Calculated properties

crystal	symmetry	case	theory	remark	result	lab value
HgPF6Br	No. 1	2D sheet, 1 layer	HSE12+SOC	-	calculated smallest direct gap 4.188 eV	-
YCuBi2	P4/nmm	(100) surface, 4.5 Å film	r2SCAN+D3(BJ)	doubtful: the gap is so narrow that the bands may be crossed or inverted	calculated smallest direct gap 0.435 eV	-
RbLiCd3O4(010) surface	No. 8	5.5 Å film	GAM	-	calculated smallest direct gap 0.956 eV	-
NiSiSe	No. 29	-	GW (G₀W₀@r2SCAN)	-	calculated smallest direct gap 1.015 eV	-
Hf2PtSe3Te3	Cm	sheet, 2 layers	vdW-DF2	doubtful: the cells may differ in a second way, such as a distortion that only some of them made, so their differences needn't come from the stated change	calculated smallest direct gap 0.368 eV	-
ScSbSe2Te	No. 8	2D sheet, 1 layer	HISS+SOC	-	calculated smallest direct gap 1.669 eV	-
CsPb2Cl5	Immm	(100) surface, 8.7 Å film	r2SCAN+rVV10	-	calculated smallest direct gap 3.798 eV	-
NaLi2AsO4	Pmn21	(110) surface, 8.4 Å film	hybrid DFT (HSE06)	-	calculated smallest direct gap 5.738 eV	-
SrAgTeF(100) surface	No. 129	10.7 Å film	r2SCAN+SOC	-	calculated smallest direct gap 1.062 eV	-
ScAlO3 perovskite	Pnma	(100) surface, 10.4 Å film	HISS	-	calculated smallest direct gap 5.694 eV	-
Li2TiN2	P-3m1	-	rev-vdW-DF2	-	calculated smallest direct gap 1.516 eV	-
ZrAuGa	-	slab cut parallel to the (110) plane, about 13 Å thick	HSE12+SOC	doubtful: the gap is so narrow that the bands may be crossed or inverted	calculated smallest direct gap 0.291 eV	-
CsBi2F7(100) surface	No. 65	10.9 Å film	hybrid DFT (HSE06)	-	calculated smallest direct gap 4.877 eV	-
LaNiBi(110) surface	No. 216	9.4 Å film	DFT (r2SCAN)	-	calculated smallest direct gap 0.508 eV	-
ZrTiNi2Ge2	R3m	(11-20) surface, 4.0 Å film	DFT (r2SCAN)	-	calculated smallest direct gap 0.417 eV	-
WMoS3Se	No. 12	2D sheet, 1 layer	DFT (LDA)	-	calculated smallest direct gap 1.655 eV	-
ordered InAs0.8Sb0.2(100) surface	No. 44	6.6 Å film	hybrid DFT (HSE06)	-	calculated smallest direct gap 1.139 eV	-
Li2CdSiS4	No. 82	-	HISS	-	calculated smallest direct gap 5.021 eV	Li2CdSiS4 (Pmn21): band gap 3.76 eV
PbCdSTe	R3m	(11-20) surface, 8.4 Å film	HSE06@PBE	-	calculated smallest direct gap 2.232 eV	-
BeZn2Se2Te(11-20) surface	No. 156	6.0 Å film	hybrid DFT (HSE06)	-	calculated smallest direct gap 2.921 eV	-
AgGaSTe	Cc	-	mBEEF	-	calculated smallest direct gap 1.039 eV	-
Tl2O2ClBr	No. 25	2D sheet, 2 layers	HSE06+D3	-	calculated smallest direct gap 1.840 eV	-
K2TlBr3(001) surface	No. 71	13.9 Å film	mTASK	doubtful	calculated smallest direct gap 5.769 eV	-
Hf3TiS4Se4	Cm	-	HSE03	-	calculated smallest direct gap 0.778 eV; hole mass (harmonic mean over directions) 0.273 m_e	-
KNa2VO4	-	slab cut parallel to the (100) plane, about 14 Å thick (on the ordered crystal's own axes), with S for the outermost O	HSE12	-	calculated smallest direct gap 3.560 eV	-
ordered PbSe0.4Te0.6	No. 71	-	hybrid DFT (HSE06)	-	calculated smallest direct gap 0.929 eV	-
CdZnSSe	No. 31	-	DFT-PBEsol	-	calculated smallest direct gap 1.135 eV	Cd0.5Zn0.5S0.5Se0.5 (wurtzite, P63mc): band gap 2.43 eV (film, 300 K, optical transmission)
PbSnS2(100) surface	No. 59	8.2 Å film	TASK	-	calculated smallest direct gap 1.929 eV	-
InGaTe3(100) surface	No. 5	19.1 Å film	hybrid DFT (HSE06)	doubtful: the cell's symmetry or starting geometry may have kept it from a lower structure	calculated smallest direct gap 1.203 eV	-
Cd2SSe	I41/amd	-	r2SCAN+SOC	-	calculated smallest direct gap 1.010 eV	-
ordered HfSe1.25Te0.75	No. 6	2D sheet, 2 layers	HSE06+D3(BJ)	-	calculated smallest direct gap 0.593 eV	-
CdHg2SeTe2(100) surface	No. 44	11.3 Å film	vdW-DF3-opt1	-	calculated smallest direct gap 0.410 eV	-